DFT results

Task: estimate the r2SCAN+rVV10 result for GaAg3I4 (Pm-3m).
Answer: E_form -0.23 eV per atom

Q: What does r²SCAN give for ZnCd2Li2 (R-3m)?
A: The E_form is -0.21 eV per atom.

Task: estimate the r²SCAN result for Lu3Al2F15 (P2/c).
Answer: E_form -4.13 eV per atom

Task: estimate the r²SCAN result for L10 CuAu (P4/mmm).
Answer: E_form -0.05 eV per atom
Measurements on CuAu (P4/mmm) find a formation enthalpy of -18 kJ/mol (at 320 K, by liquid tin solution calorimetry).

Q: What does r2SCAN+rVV10 give for SiO2 (Pna2_1)?
A: The E_form is -3.02 eV per atom.
When SiO2 (quartz, P3121) is measured, the formation enthalpy is -217.5 kcal/mol (298 K).

Task: estimate the r²SCAN result for AlOs2Si (P2_1).
Answer: E_form -0.38 eV per atom

Task: estimate the PBEsol result for NbSrO3F (Cmc2_1).
Answer: E_form -3.11 eV per atom

Q: What does r2SCAN+rVV10 give for ZrHfSeS5 (Pm)?
A: The E_form is -1.38 eV per atom.

Task: estimate the r²SCAN result for ScNi4H5 (I4/m).
Answer: E_form -0.20 eV per atom

Q: What does r2SCAN+rVV10 give for CaTlF3 (Imma)?
A: The E_form is -3.29 eV per atom.

Task: estimate the r²SCAN result for AlCaLiN2 (P3m1).
Answer: E_form -1.12 eV per atom

Q: What does r²SCAN give for Au2K4O (I4/mmm)?
A: The E_form is -0.66 eV per atom.

Task: estimate the r²SCAN result for Zn2Ba2As2O (P-4m2).
Answer: E_form -1.35 eV per atom

Task: estimate the r²SCAN result for Li2GeS2 (P21/m).
Answer: E_form -1.05 eV per atom

Q: What does r2SCAN+rVV10 give for In2HSe3Cl (Cm)?
A: The E_form is -0.60 eV per atom.

Q: What does r²SCAN give for BeLiSi (P4/nmm)?
A: The E_form is -0.01 eV per atom.

Q: What does PBE give for RhYH3 (Pm-3m)?
A: The E_form is -0.56 eV per atom.

Task: estimate the r²SCAN result for PbF3 (R-3).
Answer: E_form -2.28 eV per atom

Q: What does r²SCAN give for RuTi2C (I4mm)?
A: The E_form is -0.79 eV per atom.

Q: What does r²SCAN give for HgTl2S2 (Pbca)?
A: The E_form is -0.35 eV per atom.

Q: What does r²SCAN give for Al4GaNi3Si (P3m1)?
A: The E_form is -0.46 eV per atom.

Q: What does r2SCAN+rVV10 give for WMgO4 (P2/c)?
A: The E_form is -2.63 eV per atom.
When it is measured, the formation enthalpy is -1516 kJ/mol (298 K).

Q: What does r²SCAN give for AlLa3 (Pm-3m)?
A: The E_form is -0.22 eV per atom.

Task: estimate the r²SCAN result for Au5Ag6Pd4K3 (P6/mmm).
Answer: E_form -0.12 eV per atom

Q: What does r2SCAN+rVV10 give for GaPt2Fe3 (Cmmm)?
A: The E_form is -0.32 eV per atom.

Q: What does r²SCAN give for ScZrSi3 (Pmmn)?
A: The E_form is -0.73 eV per atom.

Q: What does r²SCAN give for Ta4TiC5 (I4/mmm)?
A: The E_form is -0.78 eV per atom.

Q: What does r²SCAN give for Sc2CS (P6_3/mmc)?
A: The E_form is -1.54 eV per atom.

Task: estimate the r²SCAN result for Be2ScC2 (P-3m1).
Answer: E_form -0.34 eV per atom

Q: What does r²SCAN give for Zn4SbPBr2 (I-4)?
A: The E_form is -0.46 eV per atom.

Q: What does r²SCAN give for SrAsH (R3m)?
A: The E_form is -0.88 eV per atom.

Task: estimate the r²SCAN result for BeRu2NdC (Cmcm).
Answer: E_form -0.33 eV per atom